Computed values

Tilden's reagent (space group #14), pressure: 6 GPa by LDA -> theoretical direct band gap 1.305 eV
BGa5N6 (space group #156) by r²SCAN -> theoretical VBM–CBM gap 2.44 eV
Ge4Ni2TiZr (space group #99), pressure: 5 GPa by PBEsol (remark: without LO-TO splitting) -> highest phonon wavenumber at q = 0 (without LO–TO splitting) 291 1/cm
Al7AsP6 (space group #160) by PET-MAD-S 1.6 (machine-learned potential) -> lowest optical-branch frequency at the BZ center (negative for an imaginary mode) 52.01 1/cm, lattice thermal conductivity (κ_xx + κ_yy + κ_zz)/3 at 300 K 62.21 W m-1 K-1, κ_L perpendicular to c at 300 K 73.92 W m-1 K-1, lattice thermal conductivity in the c direction at 300 K 38.78 W m-1 K-1, κ_l,avg (300 K, no isotope scattering) 62.21 W m-1 K-1
stannite Cu2CdSiTe4 (space group I-42m) by GLLB-SC -> theoretical VBM–CBM gap 1.18 eV
Cl2La2SSe (space group #31) by r2SCAN+D4 -> total (electronic + ionic) dielectric constant 19.4
GeMoSi (space group #15) by HISS -> density of states within about 0.2 eV of the Fermi energy 0.123 states/eV per atom
CoIn2Sc3 (space group #123), (110) plane strained biaxially by +2.4% by PBEsol+SOC -> density of states within about 0.2 eV of the Fermi energy 0.578 states/eV per atom, max. atomic spin moment m_s 0.808 Bohr magnetons, maximum on-site orbital magnetic moment (absolute value) 0.038 Bohr magnetons
GaIn2Sb3 (space group #36) by PET-MAD-S 1.6 (machine-learned potential) (remark: without LO-TO splitting) -> highest phonon wavenumber at q = 0 (without LO–TO splitting) 206 1/cm
two-layer pseudowollastonite (monocalcium silicate), +1.2% uniaxial strain parallel to [001] by optB88-vdW -> theoretical VBM–CBM gap 4.83 eV
Ga3In2P4Sb (space group #44), cell parameters taken from Ga3In2As4Sb by HSE06 -> theoretical direct band gap 0.356 eV
herzenbergite (stannous sulfide), pressure: 4 GPa by r²SCAN -> a 10.94 Å, cell parameter along the b axis 3.928 Å, lattice constant c 4.253 Å, mass density 5.479 g/cm^3, ⟨d_NN⟩ 2.614 Å, distance from tin to the closest atom in its first coordination shell 2.614 Å; vs lab value: SnS (Pnma): a = 11.2, b = 3.987, c = 4.334 Å (diffraction, on the paper's own axes); SnS (orthorhombic, Pnma) at ambient pressure: density = 5.08 g/cm³
AgAl4Ni2Rh (space group #123) by TM -> density of states within about 0.2 eV of the Fermi energy 0.450 states/eV per atom
Sb2SeZn (space group #160) by PET-OMAD-S+D3(BJ) (machine-learned potential) (remark: without LO-TO splitting) -> highest phonon wavenumber at q = 0 (without LO–TO splitting) 214 1/cm
Br5Cs2OTa (space group #107) by MACE-MPA-0 (machine-learned potential) -> enthalpy of formation -1.77 eV atom⁻¹
AgIn2LiS4 (space group #82) by r²SCAN -> mean atomic volume 23.7 A^3/atom
NO2SrTa (space group #99), cell parameters taken from BaTaNO2 by PBEsol (remark: doubtful: two programs disagree under PBEsol) -> theoretical direct band gap 1.113 eV; vs lab value: unstrained NO2SrTa (alloy, I4/mcm): band gap = 2.2 eV
vanadium disilicide (space group #63), cell parameters taken from TiSi2 by r2SCAN-L -> density of states within about 0.2 eV of the Fermi energy 0.534 states/eV per atom
Sn4SSeTe2 (space group R3m) by revPBE0 -> theoretical VBM–CBM gap 0.96 eV
MgSbSr (space group #139) by HSE06 -> mean atomic volume 29.6 A^3/atom
CrMo3TiZr (space group #160) by PBEsol -> lowest optical-branch frequency at the BZ center (negative for an imaginary mode) 165.5 1/cm
wurtzite gallium monophosphide, (10-10) plane strained biaxially by +1.5%, remaining dimensions unchanged by r2SCAN+D3(BJ)-ATM -> energy relative to the unstrained structure 6.126 meV atom⁻¹, ⟨σ_∥⟩ (tension positive) 3.157 GPa
TaNbCN (space group P-3m1), on the lattice of TaMoCN by GAM -> density of states within about 0.2 eV of the Fermi energy 0.499 states/eV per atom
In2PbBr6 (space group R3) by PET-OMat-S+D3(BJ) (machine-learned potential) -> bulk modulus 9 GPa